Calculated properties

When FeB-type MnB [Pnma] is calculated with LAK, the total magnetic moment per atom is 1.19 μB per atom. When it is measured, the saturation moment per atom is 0.96 μB (0 K).
We ran r²SCAN+D4 on CsCl-type thallium(I) bromide (remark: without LO-TO splitting) and found that its highest optical phonon frequency at Γ is 35 cm-1. Experimentally, TlBr (Pm-3m) has a zone-centre TO phonon of 43 cm⁻¹ (table mostly at 300 K).
We ran optB86b-vdW on hexagonal holmium manganite [No. 185] and found that its V/N is 12.2 Å3/atom. When it is measured, the volume is 12.43 Å³/atom (diffraction).
We ran r²SCAN+D4 on hydroxyl topaz (Al₂H₂O₆Si) [No. 62] and found that its a-axis lattice constant is 8.939 angstrom, its lattice constant b is 8.501 angstrom and its unit cell dimension c is 4.656 angstrom.
We ran HSE06 on hexagonal cerium sesquioxide (structure optimized with r2SCAN+U) and found that its theoretical Eg^dir is 2.99 eV. As measured, it has an optical gap of 2.4 eV (at an unstated temperature, on a single crystal).
We ran HSE06 with spin-orbit coupling on orthorhombic silver chromate (based on the r2SCAN crystal structure) and found that its theoretical Eg^dir is 2.53 eV.
We ran HSE06 on OsO4 [C2/c] and found that its V/N is 20.5 Å3/atom. As measured, OsO4 (C2) has a volume of 16.43 Å³/atom (diffraction).
We ran revPBE+D3 on Li2EuGeS4 [I-42m] (remark: in its own antiferromagnetic order) and found that its total magnetic moment per atom is 0.00 μB per atom.
When cubic SrF2 [Fm-3m] is calculated with AM05, the shear modulus (isotropic average) is 34.3 GPa, the orientation-averaged Young's modulus is 88.2 GPa, the isotropic Poisson ratio ν is 0.285, the C11 is 121 GPa, the C12 is 41.8 GPa and the C13 is 41.8 GPa. Experimentally, SrF2 (Fm-3m) has a shear modulus of 34.95 GPa (fluorite, 298 K, Hill average of single-crystal constants, ultrasonic pulse), a Young's modulus of 90 GPa (cubic, polycrystal, 293 K, isotropic average from single-crystal data), a Poisson's ratio of 0.29, a C11 of 124.6 GPa (single crystal, 300 K) and a C12 of 43.05 GPa (fluorite, single crystal, 300 K, ultrasonic).
When monoclinic P₂Se₅ (phosphorus pentaselenide) [No. 14] is calculated with revPBE (remark: it relaxed far from the starting structure), the a-axis lattice constant is 8.439 angstrom, the lattice constant b is 28.866 angstrom, the unit cell dimension c is 7.966 angstrom and the ∠(a, c) is 115.85 degrees.
We ran HSE06 on rhombohedral CoCO₃ (cobalt carbonate) [No. 167] and found that its theoretical band gap Eg is 4.43 eV.
We ran BLYP on melilite-type Ca₂O₇Si₂Zn and found that its high-frequency relative permittivity is 2.97.